DFT results

crystal; space group; case; functional; remark; result; measured
MgZn₅O₆; P3m1; +1% uniaxial deformation along [11̄00]; PET-MAD-S 1.6 (machine-learned potential); -; volume per atom 11.8 Å3/atom; -
ZnGe₂HfO₅; P3m1; -; rVV10; -; formation energy per atom -1.86 eV per atom; -
AuAl; Cmmm; -; DFT (r2SCAN); -; volume per atom 17.0 Å3/atom; -
GaInY₂As₄; P4/mmm; -; DFT-PBEsol; -; D(E) averaged from about 0.2 eV below to about 0.2 eV above E_F 0.437 states/eV per atom; -
FeCoO₂; P3̄m1; -; DFT (r2SCAN); -; "D(E) averaged from about 0.4 eV below to about 0.4 eV above E_F 0.772 states/eV per atom; spin polarisation near the Fermi level -96.42 %; largest on-site spin moment 3.752 Bohr magnetons"; -
Pb₂VO₂F₅; P1̄; -; DFT (r2SCAN); -; net spin moment 0.00 μB per atom; -
CoRuAl2; P4/mmm; +3% uniaxial strain along [001], other dimensions held; MACE-MPA-0 (machine-learned potential); without LO-TO splitting; highest Γ-point phonon frequency 317 1/cm; -
layered hexagonal AlN; -; -; DFT-PBEsol; -; "lowest optical phonon frequency at Γ (imaginary shown as negative) 271.8 1/cm; direction-averaged optical dielectric constant 4.666; isotropically averaged refractive index n(λ → ∞) 2.160; optical birefringence (extraordinary minus ordinary) 0.101"; "AlN (P63mc): electronic permittivity = 4.6; AlN (phase not stated): refractive index = 2.2 (single crystal, approximate, nearly constant over 400-600 nm)"
AlVC₂; P3m1; +2% strain along the [0001] axis, no transverse cell relaxation; PET-OMat-S (machine-learned potential); -; "total energy per atom referenced to zero strain 3.214 meV/atom; uniaxial tensile stress (negative in compression) 4.785 GPa"; -
Pt₂GeSi; Pmc2₁; -3% uniaxial deformation along [010]; DFT-PBE; -; "D(E) averaged from about 0.2 eV below to about 0.2 eV above E_F 0.240 states/eV per atom; total energy per atom referenced to zero strain 6.740 meV/atom; uniaxial tensile stress (negative in compression) -4.400 GPa"; -
Rb₂TlSbCl₆; Fm3̄m; -; DFT-PBEsol; -; formation energy per atom -1.37 eV per atom; -
3R-CuInO₂; -; biaxial ε_∥ = +1.5%, (0001) plane; DFT-PBE; -; calculated band gap 0.23 eV; -
YSnGe; Cmcm; -; DFT-PBE; -; D(E) averaged from about 0.2 eV below to about 0.2 eV above E_F 0.470 states/eV per atom; -
LiGdOS; P4/nmm; +1% biaxial strain in the (001) plane, other dimensions held; DFT-PBE; -; "avg. NN distance r_NN 2.361 Å; shortest S–neighbor distance in the first coordination shell 2.444 Å; maximum first-shell bond length around sulfur 2.444 Å"; -
KLiNb2O6; C2; +2.4% biaxial strain in the (001) plane; HSE06@PBE; -; calculated band gap 5.31 eV; -
SnGe2SiO8; Pmmm; +2% uniaxial strain along [010]; MACE-MPA-0+D3(BJ) (machine-learned potential); -; "total energy per atom referenced to zero strain 4.733 meV/atom; uniaxial tensile stress (negative in compression) 7.558 GPa"; -
ZnCd₃Se₄; P4̄3m; -; PBEsol+D3(BJ); -; calculated direct band gap 0.703 eV; -
In3GaO6; R3; -; DFT (r2SCAN); doubtful; m_h* (harmonic average over directions) 1.721 m_e; -
SiSn; P-6m2; -; PET-OMAD-S (machine-learned potential); -; bulk elastic modulus 57 GPa; -
Na₄BaS₂Br₂; P4/mmm; -; PET-MAD-S 1.6 (machine-learned potential); -; formation energy per atom -1.68 eV per atom; -
rhombohedral YOF; R-3m; -; mBJ; -; m_h* (harmonic average over directions) 2.886 m_e; -
θ-TaN; P6̄m2; +2.4% strain along the [11̄00] axis, no transverse cell relaxation; revPBE; -; "D(E) averaged from about 0.2 eV below to about 0.2 eV above E_F 0.029 states/eV per atom; total energy per atom referenced to zero strain 11.51 meV/atom; uniaxial tensile stress (negative in compression) 13.89 GPa"; -
alpha-GaPO4; P3121; +2% biaxial strain in the (0001) plane; HSE06@PBE; -; calculated band gap 6.22 eV; unstrained GaPO4 (P3121): band gap = 7.1 eV
rutile (TiO₂); -; biaxial ε_∥ = -1.5%, (110) plane; DFT (LDA); -; out-of-plane strain normal to (110) 0.571 %; -
CaIn₂Si₂; P4mm; -; MACE-MPA-0 (machine-learned potential); -; "C11 43.67 GPa; C12 19.33 GPa; C13 22.39 GPa; C33 37.54 GPa; C44 -4.16 GPa"; -
hcp Cd; P6₃/mmc; -; DFT (r2SCAN); -; "a 2.963 Å; cell parameter along the c axis 5.791 Å; ρ_calc 8.478 g/cc; avg. NN distance r_NN 2.963 Å; minimum Cd–neighbor distance d_min 2.963 Å"; a = 2.97, c = 5.61 Å (hexagonal), density = 8.65 g/cm³ (distorted hexagonal)
ScInGa₂O₆; P3̄m1; -; DFT-PBE; -; "m_h* (harmonic average over directions) 2.207 m_e; G_H 76.80 GPa; E_VRH 200.7 GPa; C11 267.6 GPa; C12 134.2 GPa"; -
MgZnO₂; R3̄m; +1.5% uniaxial deformation along [112̄0]; rigid-ion Morse (force field); -; volume per atom 9.4 Å3/atom; -
B27-TiB; -; biaxial ε_∥ = +1.6%, (001) plane; DFT-PBEsol; -; "D(E) averaged from about 0.2 eV below to about 0.2 eV above E_F 0.507 states/eV per atom; total energy per atom referenced to zero strain 7.750 meV/atom; direction-averaged in-plane stress σ_ip (positive for tension) 8.296 GPa"; -
NiCu₂Al; Cmmm; biaxial ε_∥ = -3%, (010) plane; DFT-PBE; -; "D(E) averaged from about 0.2 eV below to about 0.2 eV above E_F 0.490 states/eV per atom; mean carrier speed at the Fermi energy 4.917 10⁵ m/s; total energy per atom referenced to zero strain 9.128 meV/atom; direction-averaged in-plane stress σ_ip (positive for tension) -4.105 GPa"; -
RuCuAl; F4̄3m; biaxial ε_∥ = -1.5%, (111) plane; vdW-DF2; -; volume per atom 16.5 Å3/atom; -
SnO; F4̄3m; -; rev-vdW-DF2; -; volume per atom 20.2 Å3/atom; SnO (P4/nmm): volume = 17.48 Å³/atom (diffraction)